First-principles data

crystal	symmetry	observed	theory	result
CsCl-type InNi	-	InNi (P6/mmm): formation enthalpy = -47.3 kJ/mol (at 298 K)	the RPA on formation and cohesion (on r²SCAN's orbitals)	cohesive energy in the random-phase approximation 3.52 eV/atom; formation energy E_f at the RPA level -0.15 eV/atom
orthorhombic NiTmGe3	#65	-	r²SCAN+rVV10	mean atomic volume 17.2 Å3/atom